First-principles data

## NiFe2 [Fm-3m]
GGA-PBEsol results
largest atomic spin magnetic moment: 2.727 Bohr magnetons
isotropically averaged Drude plasma energy: 5.366 eV
orientation-averaged ρλ product: 7.545 10⁻¹⁶ Ω m²

## Ni3Fe [C2/m], +1% biaxial strain in the (001) plane
r²SCAN results
net magnetic moment μ: 1.26 μ_B/atom
lab value: unstrained Fe0.25Ni0.75 (Pm-3m): saturation moment per atom 1.22 μB (single crystal, 300 K, atomically ordered, volume magnetization)

## GeSiN2O [P21]
LDA+U results
electron band mass: 0.44 m₀

## YAlO3 [R3]
SevenNet-l3i5 (machine-learned potential) results
remark: without LO-TO splitting
highest Γ-point phonon frequency: 641 cm-1

## nickel tantalate [P42/mnm], FM spin arrangement
r2SCAN0 results
largest atomic spin magnetic moment: 1.757 Bohr magnetons
lab value: NiTa2O6 (P42/mnm): ordered moment 1.6 μB (for Ni, 1.5 K, neutron powder diffraction)

## germanium monosulfide, sheet, in-plane εxx = εyy = -0.5%
HSEsol results
EA: 3.23 eV

## SnCsClI2 [Pmmm], -0.5% uniaxial strain parallel to [010]
revPBE results
hole effective mass mh* harmonically averaged over directions: 0.450 m₀
E(ε) − E(0): 0.158 meV atom⁻¹
tension-positive uniaxial stress: -0.197 GPa

## ordered Ti0.5Hf0.5O2 [F-43m], ε_biax = +0.5% in the (001) plane
PET-MAD-S 1.6 (machine-learned potential) results
E(ε) − E(0): 0.177 meV atom⁻¹
average in-plane stress (tensile positive): 0.212 GPa